DFT results

Formula; Symmetry; System; Theory; Remark; Highest optical phonon frequency at Γ [cm-1]; experimental value
AlNi; R-3m; -; PBEsol; without LO-TO splitting; 356; -
argutite (GeO2); -; -1.2% biaxial strain in the (001) plane; CHGNet 0.3.0 (machine-learned potential); without LO-TO splitting; 811; unstrained GeO2 (rutile-type, P42/mnm): highest zone-centre phonon 873 cm⁻¹ (300 K, micro-Raman spectroscopy)
CrB-type TaB; -; -; PBEsol; without LO-TO splitting; 610; -
V-Nb compound VNb; No. 221; on the lattice of VMn; MACE-MPA-0 (machine-learned potential); without LO-TO splitting; 335; -
NaRhO2 (sodium rhodium oxide); No. 166; -; PBEsol; without LO-TO splitting; 570; -
B3 AlAs; -; -1.6% uniaxial strain along [001]; GFN1-xTB (tight binding); without LO-TO splitting; 340; unstrained AlAs (zinc blende, F-43m): highest zone-centre phonon 363 cm⁻¹ (Raman)
Zn-Pb compound Zn2Pb; No. 225; -; WC; without LO-TO splitting; 129; -
L21 AlPd2Zr; -; -; PBEsol; without LO-TO splitting; 244; -